Experimentally, AlN (F-43m) has a smallest direct gap of 5.93 eV (film, spectroscopic ellipsometry). LDA gives cubic AlN in F4̄3m (shear strain of +1.2% between the [001] and [110] directions) a computed Eg^dir of 4.557 eV.